First-principles data

HSE06+D3 gives C2H8FN4O4P (Cc, no. 9) (-0.8% uniaxial strain along [001]) a mean atomic volume of 9.2 Å³/atom. In experiments on unstrained C2H8FN4O4P (Cc), the volume is 9.40 Å³/atom (120 K, diffraction).
PBEsol gives InLuSe2 (R3m, no. 160) a mean atomic volume of 26.3 Å³/atom.
r²SCAN+rVV10 gives ZnSe (I4/mmm) a mean atomic volume of 22.4 Å³/atom. As measured, ZnSe (F-43m) has a volume of 22.55 Å³/atom (diffraction).
r2SCAN predicts that Ag2RhSrF8 (I-4m2, no. 119) has a mean atomic volume of 13.6 Å³/atom.
LDA predicts that YPb2 (I41/amd) has a mean atomic volume of 28.6 Å³/atom. In experiments on YPb2 (Cmcm), the volume is 27.77 Å³/atom (diffraction).
PBEsol gives TaRuCo2 (I4/mmm) (-1.6% biaxial strain in the (001) plane) a mean atomic volume of 12.3 Å³/atom.
r²SCAN+D3(BJ)-ATM gives D019 AlTi3 (+2.4% biaxial strain in the (10-10) plane) a mean atomic volume of 16.8 Å³/atom. Measurements on unstrained AlTi3 (P63/mmc) find a volume of 16.72 Å³/atom (300 K, diffraction).
HSE06 gives InZnPd2Pt4Mg8 (P2/m, no. 10) a mean atomic volume of 16.5 Å³/atom.
vdW-DF2 gives LaClAt2 (R3m, no. 160) a mean atomic volume of 43.6 Å³/atom.
r2SCAN gives In4GaP3As2 (Imm2) a mean atomic volume of 25.6 Å³/atom.
PBEsol predicts that SnZnCu2Se2Te2 (C2, no. 5) (+1.5% uniaxial strain along [001]) has a mean atomic volume of 25.3 Å³/atom.
PBEsol predicts that SnIn3Pd2Cu2 (Pmm2, no. 25) has a mean atomic volume of 17.8 Å³/atom.